Measurements on C5H5Cl3Ti (P21/m) at ambient pressure find a volume of 14.71 Å³/atom (296 K, diffraction). When C5H5Cl3Ti (space group P21/m) (at 1 GPa) is calculated with rVV10, the cell volume per atom is 13.1 A^3/atom.
Experimentally, TiPdGe (P-62m) at ambient pressure has a volume of 15.52 Å³/atom (293 K, diffraction). We ran PBEsol on TiPdGe (space group Pnma) (at 20 GPa) and found that its cell volume per atom is 13.8 A^3/atom.
We ran r2SCAN on SiC7 (space group Cm) and found that its cell volume per atom is 6.9 A^3/atom.
When YAg2Ga2 (space group I4/mmm) (at 5 GPa) is calculated with PET-OMat-S (machine-learned potential), the cell volume per atom is 18.9 A^3/atom.
When Cs2Rb2Cu2PAs (space group Pm) is calculated with PET-OMat-S (machine-learned potential), the cell volume per atom is 33.1 A^3/atom.
We ran PET-MAD-S 1.6 (machine-learned potential) on MgCd3S2Se2 (space group R3m) and found that its cell volume per atom is 20.9 A^3/atom.
When CaZrN2O8 (space group P-3) is calculated with MACE-MPA-0 (machine-learned potential), the cell volume per atom is 11.5 A^3/atom.
When Mo2Ag2NiAl3 (space group P4mm) is calculated with BEEF-vdW, the cell volume per atom is 15.5 A^3/atom.
We ran rigid-ion Morse (force field) on BaAl2TiO6 (space group R-3) (33% unlike-species pairs, R-3 ordering) and found that its cell volume per atom is 13.9 A^3/atom.
We ran rMS-RPBEl on infinite-layer CaCuO2 and found that its cell volume per atom is 12.2 A^3/atom.
We ran r2SCAN on germanium carbide (space group P3m1) (under 2 GPa) and found that its cell volume per atom is 11.8 A^3/atom.
Experimentally, unstrained TaC (Fm-3m) has a volume of 11.04 Å³/atom (diffraction). We ran rev-vdW-DF2 on rock-salt tantalum carbide (biaxial ε∥ = -1.2%, (111) plane) and found that its cell volume per atom is 10.8 A^3/atom.